{"formula": "ordered Ga0.25Al0.75As0.5P0.25Sb0.25", "sg": "Pm", "case": "+1% (001) biaxial strain", "xc": "M11", "calculated E_g (direct) [eV]": 4.959}
{"formula": "Hg2Zn4S3Se3", "sg": "P3m1", "xc": "GLLB-SC", "calculated E_g (direct) [eV]": 1.294}
{"formula": "HgPbSTe", "sg": "Pmm2", "xc": "SOGGA", "calculated E_g (direct) [eV]": 0.926}
{"formula": "GaHg2CuS4", "sg": "I-42m", "xc": "r2SCAN0+SOC", "calculated E_g (direct) [eV]": 2.034}
{"formula": "SnNaBr3", "sg": "Cmc21", "xc": "HSE06", "calculated E_g (direct) [eV]": 3.178}
{"formula": "emplectite (BiCuS2)", "case": "external pressure of 1.5 GPa", "xc": "r2SCAN+D3(BJ)-ATM", "calculated E_g (direct) [eV]": 0.919, "experiment": "BiCuS2 (Pnma) at ambient pressure: band gap 1.65 eV (approximate value)"}
{"formula": "La2S3", "sg": "C2/c", "xc": "HSE06", "calculated E_g (direct) [eV]": 3.030, "experiment": "La2S3 (γ, Th3P4-defect structure, I-43d): optical gap 2.8 eV"}
{"formula": "CdK4As2", "sg": "R-3m", "case": "external pressure of 2 GPa", "xc": "HSE06@PBE", "calculated E_g (direct) [eV]": 1.522}
{"formula": "AlGeP", "sg": "P3m1", "xc": "HSE06", "calculated E_g (direct) [eV]": 1.789}
{"formula": "ordered PbS0.25Se0.5Te0.25", "sg": "P4/mmm", "case": "-0.5% (001) biaxial strain", "xc": "TASK", "calculated E_g (direct) [eV]": 0.912}
{"formula": "AuLiCs2F6", "sg": "I4/mmm", "xc": "DD-r2SCANH", "calculated E_g (direct) [eV]": 6.326}
{"formula": "LiCsSO4", "sg": "F-43m", "xc": "HSE06", "calculated E_g (direct) [eV]": 7.085}
{"formula": "trigonal Se", "case": "-2% (10-10) biaxial strain", "xc": "HSE06+D3(BJ)", "calculated E_g (direct) [eV]": 2.072, "experiment": "unstrained Se (P3221): smallest direct gap 1.95 eV (at an unstated temperature)"}
{"formula": "YBaBS4", "sg": "C2/m", "case": "same cell size and shape as BaBiBS4", "xc": "DD-RSH-CAM+SOC", "calculated E_g (direct) [eV]": 3.372}
{"formula": "NbAsO5", "sg": "P4/n", "xc": "RS-DDH", "calculated E_g (direct) [eV]": 5.784}
{"formula": "Mo2CaO4", "sg": "I41/amd", "xc": "HSE06", "calculated E_g (direct) [eV]": 2.325, "maximum local spin moment [μ_B]": 1.791}